First-principles data

Crystal & Symmetry & System & measured & Functional & Remark & Result \\
\hline
Zr$_{3}$N & P6$_{3}$22, #182 & on the lattice of Zr3O & - & LDA & doubtful: the average over energy may be far from the value at the Fermi level itself, and can even change the other way & density of states within about 0.2 eV of the Fermi level 0.746 states/eV per atom \\
B2 lead monosulfide & - & at 1.5 GPa & - & r2SCAN+D3(BJ) & doubtful & density of states within about 0.2 eV of the Fermi level 0.265 states/eV per atom \\
Cr3Si-type Mo$_{3}$Pt & - & -1% biaxial strain in the (001) plane & unstrained Mo3Pt (Pm-3n): volume 15.50 Å³/atom (diffraction) & PBEsol & - & volume 15.0 Å³ per atom \\
Mg$_{6}$SnO$_{8}$ & Fm$\bar{3}$m, #225 & -1.5% biaxial strain in the (001) plane & - & PBEsol & - & volume 10.2 Å³ per atom \\
C$_{6}$FI$_{2}$N$_{3}$O$_{6}$ & C2, #5 & at 0.5 GPa & - & HSE06+D3 & - & calculated smallest direct gap 3.084 eV \\
Hf4Ru5Zn & P4/mmm & at 10 GPa & - & PBEsol & - & volume 15.2 Å³ per atom \\
ScTa5 & C2/m & - & - & PBEsol & without LO-TO splitting & top optical phonon 219 cm⁻¹ \\
Y$_{3}$RhPd$_{2}$Ga$_{3}$ & P$\bar{6}$2m, #189 & - & - & r2SCAN & - & density of states within about 0.2 eV of the Fermi level 0.669 states/eV per atom \\